Computed values

HSE06 gives O4SnTi [#30] a calculated band gap of 4.7 eV.
HSE06 gives P2SeZn4 [#137] a calculated band gap of 1.7 eV.
HSE06 gives Be2S3Zn [#36] a calculated band gap of 4.8 eV.
r2SCAN gives BNa3O3 [#189] a calculated band gap of 4.0 eV.
HSE06 gives LaRbSe3 [#59] a calculated band gap of 2.1 eV.
HSE06 gives Br4CMgY2 [#164] a calculated band gap of 1.6 eV.
r²SCAN+rVV10 predicts that K2S4TeZn2 [#12] has a calculated band gap of 2.0 eV.
HSE06 gives NNaO [#2] a calculated band gap of 3.8 eV.
PBEsol gives CoPV [#62] a calculated band gap of 0.0 eV.
PBEsol gives H3OsY [#63] a calculated band gap of 0.0 eV.
HSE06 predicts that Be2(BO3)(OH)·H2O [#1] has a calculated band gap of 7.5 eV.
HSE06 gives Fr2YAcS4 [P-3m1] a calculated band gap of 3.3 eV.
r2SCAN predicts that Cr2LiO6W [#146] has a calculated band gap of 0.3 eV.
r²SCAN+rVV10 predicts that BaBrI3 [#4] has a calculated band gap of 1.8 eV.
r2SCAN gives LiCuBe [Imma] a calculated band gap of 0.0 eV.
HSE06 gives BaMg2SSe2 [#36] a calculated band gap of 3.5 eV.
r2SCAN gives Ga2HfZr2 [#127] a calculated band gap of 0.0 eV.
r²SCAN+D4 predicts that As3Br3O3 [#157] has a calculated band gap of 3.0 eV.
r2SCAN predicts that B4Fe4Zn [#71] has a calculated band gap of 0.0 eV.
In the lab, MgWO4 (P2/c) shows a band gap of 4.95 eV (77 K, excitation threshold of thermally stimulated luminescence). HSE06 gives MgWO4 [P-1] a calculated band gap of 4.5 eV.
r2SCAN predicts that Cs2NaPO4 [P21/m] has a calculated band gap of 5.3 eV.
r²SCAN+rVV10 predicts that Au2SnSb3 [R-3] has a calculated band gap of 0.0 eV.
HSE06 predicts that Cd4CsSb3 [#123] has a calculated band gap of 0.0 eV.
HSE06 predicts that LaBiS3 [Pnma] has a calculated band gap of 2.2 eV.
DD-r²SCANH with spin-orbit coupling predicts that CuRbSe [#129] has a calculated band gap of 1.7 eV.
r²SCAN+rVV10 gives NiHfS2 [P-3m1] a calculated band gap of 0.2 eV.
As measured, CaO (Fm-3m) has a band gap of 7.0 eV. HSE06 gives CaO [#194] a calculated band gap of 5.4 eV.
r2SCAN predicts that Se5Y6 [#12] has a calculated band gap of 0.0 eV.
HSE06 predicts that O6ReTa [#146] has a calculated band gap of 2.7 eV.
TASK gives BrCd2Cl4Li [#164] a calculated band gap of 5.0 eV.
HSE06 predicts that F15OSn6Ta [#9] has a calculated band gap of 4.5 eV.
BEEF-vdW gives L10 NiZn [P4/mmm] a calculated band gap of 0.0 eV.